Simulation summary

compound, space group, method, volume per atom [Å3/atom], expt.
orthorhombic tridymite (O2Si), C222_1, BKS (force field), 14.8, volume 15.08 Å³/atom (diffraction)
Pb3Se4Sn, Pm-3m, DFT-LDA, 26.6, -
zircon-type O4PY, -, r2SCAN meta-GGA, 11.9, volume 11.87 Å³/atom (diffraction)
cubic spinel Ge3N4, -, GGA-PBEsol, 10.2, -
AlGa6InSb8, F-43m, GGA-PBE, 30.7, -
LaSc2S3, Immm, SevenNet-l3i5 (machine-learned potential), 20.3, -
PtS2, P-3m1, PET-OMat-S+D3(BJ) (machine-learned potential), 17.3, volume 18.26 Å³/atom (diffraction)
ordered GeS0.75Se1.25, C2, GGA-PBE, 27.9, -
Li4C2SO5, C2, GGA-PBEsol, 10.9, -
Cd6HgSe8Zn, P1, r2SCAN meta-GGA, 28.2, -
Cd3Mg3S8Zn2, Pm, PET-OMAD-S+D3(BJ) (machine-learned potential), 21.8, -
O4TiV, I-4m2, GGA-PBE, 11.3, -